Computed values

NiVF$_{6}$ (R-3, rhombohedral)
functional: r2SCAN+rVV10
CB to CB+1 separation ΔE at the CBM k-point: 0.12 eV
minimum energy spacing between the highest and second-highest valence bands near the band edge: 0.72 eV
minimum eigenvalue of the hole effective-mass tensor: 25.81 m0
m$_{h}$* along the heaviest direction: 29.88 m0
splitting between the spin-up and spin-down valence band maxima: 0.00 eV
energy separation to the next band at the valence band maximum: 0.77 eV

Nd$_{2}$CoGe$_{2}$ (001) surface (C2/m, monoclinic), NM calculation
functional: PBEsol
E$_{vac}$ − E$_{F}$: 2.7 eV

BaCaSn (Pnma, orthorhombic)
functional: a search for surface states (r2SCAN)
remark: may differ on a face or cut of like energy
calculated energy depth to which empty surface states extend into the bandgap: 0.00 eV
calculated extension of filled surface states into the gap from the valence band edge: 0.00 eV
calculated energy range of the band gap covered by surface states: 0.00 eV

gadolinium stannate (Fd-3m, cubic)
functional: HSE06
calculated smallest direct gap: 4.53 eV
measured: band gap 4.9 eV (experimental value quoted from Pei et al.)